Computed values

formula	space group	system	method	result	measured
rhombohedral Mg2TiGeO6	R3, #146	substitutional gallium on the titanium site, 1 in 4	DFT-PBEsol	a-axis lattice constant 5.017 Å; lattice constant c 13.76 Å; ⟨d⟩ from the doped site to its 6 NNs 2.001 Å; ΔV_atom/V_atom 0.024 %	-
orthorhombic tantalum titanium silicide (TaTi3Si4)	Pmmm, #47	substitutional arsenic on the silicon site (site 2 of 2), 25% As	DFT-PBE	a-axis lattice constant 3.606 Å; lattice parameter b 4.628 Å; lattice constant c 7.443 Å; ⟨d⟩ from the doped site to its 12 NNs 2.845 Å; ΔV_atom/V_atom 3.417 %	-
CaMg2Bi2	P-3m1	-	DFT-r2SCAN	a-axis lattice constant 4.747 Å; lattice constant c 7.705 Å	a = 4.724 Å (trigonal CaAl2Si2-type, 300 K, powder XRD)
orthorhombic tantalum tungsten molybdenum sulfide (TaW2MoS8)	Pmm2, #25	substitutional antimony on the tungsten site (site 1 of 2), 1 in 4	PBE+D3(BJ)	a-axis lattice constant 3.265 Å; lattice parameter b 12.04 Å; lattice constant c 5.619 Å; ⟨d⟩ from the doped site to its 6 NNs 2.577 Å; ΔV_atom/V_atom 4.270 %	-